Calculated properties

formula & symmetry & case & method & result \\
\hline
ZnTiB₂O₆ & R3̄ & - & a hybrid's calculation of manganese's light (HSE06 ΔSCF on r²SCAN+U's structure, scaled to measurement) & energy of Mn²⁺'s emission 1.85 eV \\
OsLa₂O₅ & I4/m & - & PBEsol & formation energy -2.7 eV/atom \\
Cu₂Ni₉V₃ & Cmmm & (010) face & RPBE & adsorption energy of O by RPBE 0.29 eV; adsorption energy of CO by RPBE -1.38 eV; adsorption energy of O less that of CO by RPBE 1.68 eV \\
MgZnBe2Te4 & Pc & - & r²SCAN & formation energy -0.6 eV/atom \\